According to HSE06, a 2D sheet of Cu2WS4 (copper tungsten sulfide) (in-plane strain: +4%, biaxial) has a computed band gap of 2.21 eV.
According to HSE06, cubic perovskite barium germanate in Pm-3m (starting from the C2/m structure) has a computed band gap of 0.87 eV.
According to HSE06@PBE, alpha-bismuth monoiodide (relaxed from C2/m polymorph 2) has a computed band gap of 0.92 eV. In experiments on it, the band gap is 0.17 eV (roughly, a direct gap, at 80 K, by angle-resolved photoemission, on a single crystal).
According to PBE0, Ga2CS in P3m1 has a computed band gap of 2.77 eV.
At the PBE level, In3AlN4 in Pm shows a computed band gap of 0.29 eV.
At the GW (G₀W₀@PBE) level, GaAl3P2Sb2 in P-4m2 (under biaxial strain of +1% in the (001) plane) shows a computed band gap of 1.39 eV.
At the HSE06@PBE level, In2SeS in R3m (uniaxial [0001] strain of -0.75%) shows a computed band gap of 1.05 eV.
According to PBEsol, IrCu7 in P4/mmm has a computed band gap of 0.00 eV.